compound & space group & system & experiment & theory & remark & result \\
\hline
Pb3O4 & P42/mbc & -2% biaxial strain in the (100) plane & unstrained Pb3O4 (minium, P42/mbc): density 9.1 g/cm³ (given as specific gravity); unstrained Pb3O4 (tetragonal, P42/mbc): a = 8.806, c = 6.564 Å & r2SCAN meta-GGA & - & unit cell dimension c 6.513 Å; ρ 8.735 g/cm^3; mean nearest-neighbor separation 2.191 Å; shortest bond length from Pb to its first coordination sphere 2.162 Å; d_max from Pb to its first coordination shell 2.343 Å; perpendicular strain ε_⊥ along the (100) normal 3.063 % \\
IrSiP & Pmn21 & - & - & HSEsol & - & calculated band gap 0.45 eV \\
PbGe3Si14C2 & Pm & ε_biax = +1% in the (100) plane & - & N12 & - & V/N 19.0 Å3/atom \\
AgAl4 & R-3m & uniaxial strain ε = -3.6% along [1-100] & - & vdW-DF3-opt2 & - & density of states within about 0.2 eV of the Fermi energy 0.308 states/eV per atom \\
AgCu2PTe4 & I-42m & - & - & r2SCAN meta-GGA & - & V/N 27.0 Å3/atom \\
ordered Hf0.25Zr0.25Ti0.5O2 & Pm & - & - & DFT (PBEsol) & - & V/N 11.3 Å3/atom \\
MnAu9Cu2 & P4/mmm & - & - & PET-OMat-S (machine-learned potential) & - & V/N 16.8 Å3/atom \\
W2Co2Ni3 & Cmmm & 120° spiral spin structure & - & DFT (PBEsol) & - & magnetization M 0.00 μ_B/atom \\
Ti2Nb2B3 & R-3m & - & - & MACE-MPA-0 (machine-learned potential) & - & V/N 12.9 Å3/atom \\
Sr3LaRuZnO8 & Amm2 & - & - & TM & - & magnetization M 0.21 μ_B/atom \\
Ag7Pb & Fm-3m & - & - & EAM (force field) & - & V/N 18.7 Å3/atom \\
Hg7Cu & I4/mmm & - & - & r2SCAN meta-GGA & doubtful: it relaxed to a cell whose proportions differ from the given one's by over 8% & min. optical phonon freq. at Γ (imag. as negative) -49.58 1/cm \\
PtCu5Co4 & P3m1 & - & - & DFT (PBEsol) & - & magnetization M 0.64 μ_B/atom \\
W2Co4CuNi & P4/nmm & - & - & r2SCAN meta-GGA & - & formation energy per atom 0.14 eV atom⁻¹ \\
Ta3Si & I-4 & - & - & r2SCAN meta-GGA & - & density of states within about 0.4 eV of the Fermi energy 0.601 states/eV per atom; G_H 92.30 GPa; VRH Young's modulus 242.9 GPa; elastic stiffness c11 318.7 GPa; elastic stiffness c12 201.3 GPa; elastic stiffness c13 136.8 GPa \\
V2Rh3 & I4/mmm & lattice parameters set to V2Pd3 values & - & r2SCAN meta-GGA & - & calculated band gap 0.00 eV \\
PdAuAg2Sn6 & P2 & uniaxial strain ε = -0.8% along [100] & - & r2SCAN meta-GGA & - & unit-cell parameter a 5.913 Å; unit-cell parameter b 6.561 Å; unit cell dimension c 6.624 Å; ρ 8.733 g/cm^3; mean nearest-neighbor separation 2.778 Å; shortest bond length from Sn to its first coordination sphere 2.736 Å \\
C5FeO5 & C2/c & at 1 GPa & - & r²SCAN+rVV10 & doubtful & harmonic mean of the directional hole effective masses 5.486 m_e \\
Cu2CdSiSe3Te & Cm & - & - & PBEsol+U & - & harmonic mean of the directional hole effective masses 0.255 m_e \\
NbWC2 & Pmm2 & - & - & BEEF-vdW & - & density of states within about 0.4 eV of the Fermi energy 0.529 states/eV per atom \\
MnGe7SeTe7 & Cm & - & - & PET-OMat-S (machine-learned potential) & - & V/N 27.2 Å3/atom \\
BaCaNH & P63mc & - & - & DFT (PBEsol) & - & CBM effective mass 2.75 m_e \\
CuIn4AlTe8 & P-42m & - & - & PET-OMat-S (machine-learned potential) & - & bulk modulus B 23 GPa \\
HfMnIrRh & F-43m & - & - & PET-OMat-S (machine-learned potential) & - & bulk modulus B 179 GPa \\
Si2CAs4 & Aea2 & - & - & HSE06 hybrid DFT & - & calculated E_g^dir 1.023 eV \\
BaSr2Hg4 & Immm & ε_biax = -4.5% in the (001) plane & - & PET-OMat-S (machine-learned potential) & - & E(ε) − E(0) 17.77 meV atom⁻¹; mean in-plane normal stress in the tension-positive convention -1.911 GPa \\
Mg3Rh4Ga & P4/mmm & - & - & HSE06 hybrid DFT & - & formation energy per atom -0.74 eV atom⁻¹ \\
stannite-type Cu2ZnGeSe4 & - & +3% uniaxial deformation along [110], cell otherwise fixed & unstrained Cu2ZnGeSe4 (I-4): band gap 1.38 eV (powder, diffuse reflectance) & HSE06 hybrid DFT & - & calculated E_g^dir 0.729 eV; E(ε) − E(0) 6.694 meV atom⁻¹; axial stress under uniaxial loading (tensile positive) 3.228 GPa \\
Pt5NiPdSi2 & I-4m2 & - & - & BEEF-vdW & - & V/N 16.5 Å3/atom \\
Al5GaP5As & Pmm2 & [001], [010] shear strain component = +4.5% & - & HSE06 hybrid DFT & - & CBM effective mass 0.32 m_e \\
Lu3IrO6 & R-3 & - & - & r2SCAN meta-GGA & - & ρ 10.18 g/cm^3; mean nearest-neighbor separation 2.125 Å; unit-cell parameter a 9.297 Å; unit cell dimension c 10.63 Å; mean Lu-site bond distance (CN = 6) 2.231 Å \\
RuGe & P63/mmc & relaxed from the NiAs structure type & - & r2SCAN meta-GGA & - & ρ 9.378 g/cm^3; mean nearest-neighbor separation 2.489 Å; unit-cell parameter a 3.437 Å; unit cell dimension c 6.012 Å; min. NN distance for Ru 2.489 Å \\